At the PBE level, monoclinic MoCrC2Se2 (space group P2/m) (remark: doubtful: it includes the strain energy of another functional's geometry) shows a heat of formation of 0.60 eV/atom.

At the PET-MAD-S 1.6 (machine-learned potential) level, rhombohedral Hg2PF (space group R3m) shows a heat of formation of -0.43 eV/atom.

At the PBEsol level, tetragonal LuIn2Ga (space group P4/mmm) shows a heat of formation of -0.41 eV/atom.

According to PBE, SnO2 (space group I4/m) (remark: doubtful: it includes the strain energy of another functional's geometry) has a heat of formation of -1.34 eV/atom. Experimentally, SnO2 (P42/mnm) has a formation enthalpy of -577.6 kJ/mol (298 K).

At the r2SCAN level, Ti2CrN3 (space group C2/m) (remark: doubtful: it includes the strain energy of another functional's geometry) shows a heat of formation of -1.52 eV/atom.

According to r2SCAN+D4, MgZn4O5 (space group I-4m2) (remark: doubtful: it includes the strain energy of another functional's geometry) has a heat of formation of -1.94 eV/atom.

At the PBEsol level, trigonal TaSiC2 (space group P3m1) shows a heat of formation of 0.12 eV/atom.

According to LDA, Sn2Ge3Si3 (space group Cm) (remark: doubtful: it includes the strain energy of another functional's geometry) has a heat of formation of 0.09 eV/atom.

At the PBE level, trigonal BeZnSeTe (space group P3m1) shows a heat of formation of -0.54 eV/atom.

At the PBE level, cubic Ca2TiSnO6 (space group Fm-3m) (remark: doubtful: it includes the strain energy of another functional's geometry) shows a heat of formation of -2.59 eV/atom.

According to PBE, hexagonal Ti3Sn3N8 (space group P-6) has a heat of formation of -0.46 eV/atom.

According to PBEsol, SbGa3P4 (space group R3m) has a heat of formation of -0.13 eV/atom.

At the SCAN level, tetragonal LuPd4P2 (space group P4_2/mnm) (remark: doubtful: it includes the strain energy of another functional's geometry) shows a heat of formation of -0.84 eV/atom.

According to PBE, Y2CoTiO6 (space group P4/mmm) has a heat of formation of -2.62 eV/atom.

According to LDA, orthorhombic PdAuSn4Sb4 (space group C222) (remark: doubtful: it includes the strain energy of another functional's geometry) has a heat of formation of -0.10 eV/atom.

At the r2SCAN level, BaCaTi2O6 (space group P4/mmm) (remark: doubtful: it includes the strain energy of another functional's geometry) shows a heat of formation of -3.40 eV/atom.

According to PBEsol+D3(BJ)-ATM, rhombohedral YAlO3 (space group R-3c) has a heat of formation of -3.48 eV/atom. In the lab, YAlO3 (perovskite, Pnma) shows a formation enthalpy of -1813.4 kJ/mol, or -3.7589 eV/atom (298 K).

According to revPBE, Ba3HfTi2O9 (space group Cmmm) (remark: doubtful: it includes the strain energy of another functional's geometry) has a heat of formation of -2.96 eV/atom.

According to PBE, rhombohedral Mg2Zn3Se2Te3 (space group R3m) has a heat of formation of -0.73 eV/atom.

At the PBE+U level, monoclinic AgFeTi2F11 (space group C2/m) shows a heat of formation of -3.15 eV/atom.

At the PBE level, monoclinic HfFeIn (space group P2_1/m) shows a heat of formation of -0.05 eV/atom.

At the PBE level, tetragonal YTaO4 (space group P-4m2) shows a heat of formation of -3.07 eV/atom. Experimentally, YTaO4 (M' monoclinic, P2/c) has a formation enthalpy of -2067 kJ/mol (powder, 298 K, oxide melt solution calorimetry with literature oxide enthalpies).

According to PBE, BAl2NP2 (space group P3m1) has a heat of formation of -0.48 eV/atom.

According to PBE+D3, tetragonal Ag2Te (space group I4/mmm) has a heat of formation of 0.03 eV/atom. As measured, Ag2Te (orthorhombic) has a formation enthalpy of -36 kJ/mol (298 K).